DFT results

B1 gadolinium nitride / HSEsol / Gd spin magnetic moment ms: 6.94 Bohr magnetons; vs observed: GdN (Fm-3m): ordered moment 7 μB (film, 79.4 nm, for Gd, SQUID saturation magnetisation)
GdMnO3 (Pnma) / optB88-vdW / Gd spin magnetic moment ms: 6.77 Bohr magnetons / Mn spin magnetic moment ms: 3.24 Bohr magnetons
green phase Gd211 / revPBE+D3 / Gd spin magnetic moment ms: 6.80 Bohr magnetons / Cu spin magnetic moment ms: 0.54 Bohr magnetons
gadolinium hexaboride (Pm-3m) / vdW-DF3-opt2 / Gd spin magnetic moment ms: 6.77 Bohr magnetons; vs observed: ordered moment 6.9 μB (for Gd, by neutron diffraction)
hcp Gd (P63/mmc) / AM05 / Gd spin magnetic moment ms: 7.18 Bohr magnetons; vs observed: ordered moment 6.44 μB (single crystal, for Gd, local 4f moment by spin density integration, below saturation at unstated measurement temperature, excludes conduction electron polarization, polarized neutron diffraction)
barium gadolinium niobate double perovskite (I4/m) / revPBE / Gd spin magnetic moment ms: 6.79 Bohr magnetons
Ba2 Gd1 In1 Se5 (Cmc21) / revPBE+D3 / Gd spin magnetic moment ms: 6.89 Bohr magnetons
huntite-type gadolinium iron borate / RPBE / Gd spin magnetic moment ms: 6.83 Bohr magnetons / Fe spin magnetic moment ms: 3.83 Bohr magnetons